DFT results

We ran PBEsol+D3(BJ) on a two-dimensional crystal of MgH2O2 and found that its harmonic mean of the directional hole effective masses is 1.076 mₑ. We ran MACE-MPA-0 (machine-learned potential) on C in Fd-3m (remark: without LO-TO splitting) and found that its maximum zone-center phonon frequency (no LO-TO splitting) is 1161 cm-1. In experiments on it, the highest zone-centre phonon is 1332 cm⁻¹ (diamond, single crystal, Raman). We ran GGA-PBEsol on a two-dimensional crystal of ordered W0.5Mo0.5S2 and found that its ionisation energy is 5.8 eV. We ran GGA-PBEsol on bismite (bismuth sesquioxide) ((010) plane strained biaxially by +3%) and found that its calculated band-gap energy is 2.0 eV. As measured, unstrained Bi2O3 (P21/c) has a band gap of 2.8 eV (approximate). When Hf4Sn2SiGeO16 in P-4m2 (+1.6% uniaxial strain along [110], other dimensions held) is calculated with SevenNet-l3i5 (machine-learned potential), the elastic strain energy is 2.373 meV per atom and the stress along the uniaxial loading direction (positive for tension) is 3.806 GPa. When CsCl-type CoFe ((001) plane strained biaxially by -2.4%) is calculated with PET-OMat-S (machine-learned potential), the V/N is 11 Å³ per atom. Measurements on unstrained CoFe (Pm-3m) find a volume of 11.66 Å³/atom (diffraction). When Ti2CuAl in P3m1 is calculated with GGA-PBE, the V/N is 16 Å³ per atom. When ordered MoS0.75Te1.25 in P3m1 is calculated with r²SCAN+rVV10, the calculated band-gap energy is 0.0 eV. We ran r²SCAN on calcium diiodide in Pnnm (uniaxial [010] strain of -0.8%) (remark: without LO-TO splitting) and found that its maximum zone-center phonon frequency (no LO-TO splitting) is 191 cm-1. When a two-dimensional crystal of GeSSe (biaxial strain ε_∥ = -0.8%) is calculated with RPBE+D3, the elastic strain energy is 1.561 meV per atom and the average in-plane stress σ_2D (+ tensile, − compressive) is -0.855 N/m. We ran TPSS on half-Heusler IrMnSb in F-43m (-1.2% uniaxial strain along [001]) and found that its magnetization M is 1.0 μB per atom. When unstrained IrMnSb (C1_b half-Heusler, F-43m) is measured, the saturation moment per atom is 1.27 μB. When hafnium germanate in P-421m is calculated with MACE-MPA-0 (machine-learned potential) (remark: without LO-TO splitting), the maximum zone-center phonon frequency (no LO-TO splitting) is 780 cm-1. When Li2MnInF7 in Imma is calculated with PBE+U, the maximum atom-resolved spin moment is 4.660 μ_B. When beta-HGaO2 is calculated with mBJ, the calculated band-gap energy is 5.5 eV. Experiment gives HGaO2 (Pnma) a band gap of 5.27 eV (film). When NaInF4 in R-3m is calculated with SevenNet-0 (machine-learned potential), the ΔE_f is -2.6 eV per atom. We ran PBE+D3(BJ) on PbSnAs2 in R3m and found that its ΔE_f is 0.1 eV per atom.